Calculated properties

r2SCAN+D3(BJ)-ATM+SOC run on MgZrPd2 (space group P4/mmm, No. 123), neutral Pd vacancy (V_Pd), 32-atom simulation cell, with respect to the elemental phases (remark: doubtful: it includes the strain energy of another functional's geometry) finished: energy of formation = 1.98 eV
TM run on Nb2PdS6 (space group C2/m, No. 12) finished: DOS within ~0.4 eV of E_F = 0.160 states/eV per atom
SOGGA run on Mg3RuZn8 (space group P3m1, No. 156), Sn substituting for Mg (Sn_Mg) (next to 1 Mg, 3 Ru and 12 Zn), 1/9 substitution finished: energy of substitution = 0.76 eV
r2SCAN+D3(BJ) run on Pt4S3Se3Te2 (space group P1, No. 1), Sb substituting for Te (Sb_Te) (site 1 of 2), 1/4 substitution finished: cell length a = 3.729 Å, cell length b = 6.500 Å, lattice parameter c = 10.78 Å, average of the 3 shortest interatomic distances from the doping site = 2.658 Å, relative change in mean atomic volume = -2.475 %
hybrid DFT (HSE06) run on Ti4SiC2Sb (space group P-6m2), neutral Sb vacancy, 32-atom cell finished: DOS within ~0.4 eV of E_F = 0.388 states/eV per atom
SevenNet-l3i5 (machine-learned potential) run on TaNbSn (space group I4mm, No. 107), neutral Nb vacancy (V_Nb), 27-atom simulation cell, with respect to the elemental phases finished: energy of formation = 1.23 eV
hybrid DFT (HSE06) run on YbZnSn(10-10) surface (space group P6_3mc, No. 186), 8.0 Å slab finished: calculated energy gap = 0.00 eV; vs measured: bulk YbZnSn (P63mc): band gap = 0 eV (metallic, no gap)
r2SCAN+rVV10 run on CoPd5As (space group P4/mmm, No. 123), neutral Pd vacancy (V_Pd) (12-fold site), 28-atom supercell finished: DOS within ~0.4 eV of E_F = 0.429 states/eV per atom, spin polarisation in the vicinity of the Fermi level = -2.80 %, net spin magnetisation per cell = 0.234 μ_B, largest single-site spin moment (m_max) = 2.498 μ_B
DFT (r2SCAN) run on Pd3Tl2S2 (space group R-3m), neutral S vacancy, 28-atom cell finished: average outward breathing displacement of the defect's nearest neighbours = 0.022 Å, maximum host-atom displacement Δr_max = 0.186 Å
DFT (LDA) run on chalcopyrite silver thioaluminate, Sn substituting for Ag (Sn_Ag), 1/8 substitution finished: calculated gap between the highest occupied and lowest unoccupied levels = 0.000 eV
DFT (PBEsol) run on Rb2ReI6 (space group Fm-3m) (remark: not the ground state) finished: bulk modulus B_0 = 12 GPa
DFT (PBEsol) run on ordered Sn0.25Si0.75 (space group P3m1, No. 156) finished: DOS within ~0.4 eV of E_F = 0.099 states/eV per atom
hybrid DFT (HSE06) run on zinc blende indium monoarsenide, Sb substituting for In (Sb_In), 1/16 substitution finished: calculated widest band gap in the vicinity of the Fermi level = 0.356 eV, calculated gap between the highest occupied and lowest unoccupied levels = 0.356 eV; vs measured: undoped InAs (F-43m): band gap = 0.35 eV (bulk)
TASK run on Sr3Ta4O12 (space group Im-3, No. 204), neutral Sr vacancy (V_Sr), 38-atom supercell finished: DOS within ~0.4 eV of E_F = 0.143 states/eV per atom
DFT (PBEsol) run on Zr3Nb2N5 (space group C2/m, No. 12) finished: DOS within ~0.2 eV of E_F = 0.346 states/eV per atom, polycrystalline shear modulus in the Voigt-Reuss-Hill approximation = 159.0 GPa, Hill Young's modulus E_H = 402.6 GPa, Poisson's ratio (Hill) = 0.266, aggregate compressional wave velocity V_P = 7.993 km/s, speed of sound (shear waves, polycrystal) = 4.513 km/s
DFT (r2SCAN) run on CrIn2Se4 (space group Imma, No. 74) finished: cell length a = 7.954 Å, cell length b = 8.081 Å, lattice parameter c = 11.04 Å
DFT (r2SCAN) run on CsCl-type TiRu, Cu substituting for Ti (Cu_Ti), Cu doping level: 12.5% finished: DOS within ~0.4 eV of E_F = 0.577 states/eV per atom
r2SCAN+D3(BJ)-ATM run on SrScPt2In (space group I-4m2, No. 119), Nb substituting for Sc (Nb_Sc), 1/5 substitution finished: energy of substitution = 1.88 eV
DFT (LDA) run on RbNaSe(100) surface (space group P4/nmm, No. 129), 12.0 Å slab finished: electron affinity χ = 2.58 eV
DFT (PBEsol) run on TlCdSbCl6(11-20) surface (space group P312, No. 149), 6.8 Å slab finished: γ_surf = 0.11 J/m2
DFT (LDA) run on CaScSe2 (space group P4/mmm, No. 123), Hf substituting for Ca (Hf_Ca), 1/8 substitution (remark: doubtful: it includes the strain energy of another functional's geometry) finished: energy of substitution = 2.09 eV
BLYP run on WRu2Al (space group Fm-3m), (110) surface, 8.6 Å film finished: calculated energy gap = 0.00 eV
hybrid DFT (HSE06) run on SrAu2Ge2 (space group P4/nmm) finished: DOS within ~0.2 eV of E_F = 0.359 states/eV per atom
DFT (PBEsol) run on Sc6Sb2As3Te (space group C2/m, No. 12), neutral Sc vacancy (V_Sc) (next to 3 As, 1 Sb and 2 Te), 36-atom simulation cell, with respect to the elemental phases finished: energy of formation = 3.27 eV